## CoCu (P6̄m2)
r2SCAN results
electronic density of states near the Fermi level (within about 0.2 eV): 0.588 states/eV per atom
average Fermi velocity: 4.852 10⁵ m/s
spin polarisation of the electronic states near the Fermi level: -54.35 %
largest on-site spin moment: 1.976 μ_B

## Zr2SnGeO8 (I-42m)
r2SCAN results
volume: 10.9 Å^3/atom

## Mn₂SSe (R3̄m), (101̄0)-layered antiferromagnetic order
r2SCAN results
remark: doubtful: it includes the strain energy of another functional's geometry
energy relative to the FM-initialized state: -48.73 meV per Mn atom

## K₃Mn₂VO₈ (P3̄m1)
PBE+U results
a-axis lattice constant: 5.659 angstrom
c-axis length: 7.548 angstrom

## SnCd₂Zn₃O₆ (P3m1)
PBE results
electronic density of states near the Fermi level (within about 0.4 eV): 0.076 states/eV per atom

## Bi₂WO₆ (Aea2), -0.8% uniaxial strain parallel to [001]
PBEsol results
volume: 13.6 Å^3/atom
measured: unstrained Bi2WO6 (Pca21): volume 13.55 Å³/atom (diffraction)

## NbP (I4₁md), under biaxial strain of +0.75% in the (100) plane
PET-MAD-S 1.6 (machine-learned potential) results
volume: 16.1 Å^3/atom

## Y₂Sc₂InN₅ (C2/m)
PBE results
volume: 13.2 Å^3/atom

## CSi₇ (R3), -1.5% uniaxial strain parallel to [112̄0]
PBEsol results
c-axis length: 5.647 angstrom
density: 2.805 g cm⁻³
avg. NN distance rNN: 2.073 angstrom
min. Si–1NN distance: 1.902 angstrom
longest Si bond length in the first coordination shell: 2.363 angstrom
mean ε_trans: 0.352 %

## WMoS₃Te (P3m1), under biaxial strain of -4.5% in the (0001) plane
PBE+D3(BJ) results
relative change in the (0001) interplanar spacing: 1.679 %

## InGa₂ScN₄ (P4̄2m), +2% uniaxial strain parallel to [100]
B3LYP results
calculated band gap: 3.33 eV

## YAlGa₂N₄ (R3m)
PBEsol results
electron band mass: 0.33 m₀

## rocksalt LaP
PET-OMat-S (machine-learned potential) results
remark: without LO-TO splitting
highest Γ-point phonon frequency: 142 cm⁻¹

## Sr₂InVO₆ (Fm3̄m)
PBE results
electron band mass: 2.15 m₀

## FeNi₂Cu (R3m)
MACE-MPA-0 (machine-learned potential) results
remark: without LO-TO splitting
highest Γ-point phonon frequency: 271 cm⁻¹

## SrSnTi₂O₆ (Amm2)
SCAN results
remark: doubtful: it includes the strain energy of another functional's geometry
E_form: -3.02 eV per atom